Computed values

compound & symmetry & system & theory & remark & result & experiment \\
\hline
orthorhombic Al$_3$AsSb$_2$ & Imm2, no. 44 & - & PBE+D3(BJ) & - & electron band mass 0.36 m0 & - \\
NbReS2Se2 & R3m & at 1 GPa & PBE+D3(BJ) & - & relative volume change -1.665 % & - \\
PbSnSSe & P4/mmm & on the lattice of PbZnSSe & SCAN & - & theoretical band gap E$_g$ 0.00 eV & - \\
wurtzite AlN & - & ε$_{biax}$ = -1% in the (0001) plane & GGA-PBEsol & without LO-TO splitting & ω$_{max}$(Γ) 724 cm^-1 & AlN (F-43m): highest zone-centre phonon 646 cm⁻¹ (film, infrared spectroscopic ellipsometry) \\